Computed values

Compound	Symmetry	System	Functional	Calculated band gap [eV]	experiment
ordered W0.5Mo0.5O3	Pmm2, no. 25	-	PBE0@PBE	2.44	-
ordered K0.5Na1.5Ga3	I4mm, no. 107	+3% equibiaxial strain in (001), other strain components zero	DFT-PBEsol	0.00	-
TaTi2PtSi4	Pmmm, no. 47	-	MS2	0.00	-
Sb2SeTe2	-	2D form, both in-plane lattice constants changed by +1.2%	r²SCAN+D3(BJ)	0.93	-
ordered Cd0.4Zn0.6Se0.2Te0.8	R3m, no. 160	-	B3LYP	1.62	-
demicheleite-(Br) (BiSBr)	Pnma	+2.25% uniaxial strain along [010], other dimensions held	PBE0@PBE	3.15	unstrained BiSBr (Pnma): optical gap 1.96 eV (optical absorption)
ordered In0.4Al0.6P0.4As0.6	R3m, no. 160	ε_biax = -1.5% in the (11-20) plane	DFT-HSE06	1.48	-
ordered HfS0.5Se1.5	P3m1, no. 156	ε_biax = -1% in the (0001) plane	GW (G0W0@PBE)	0.77	unstrained HfS0.5Se1.5 (alloy, P-3m1): band gap 1.35 eV (300 K, optical absorption edge)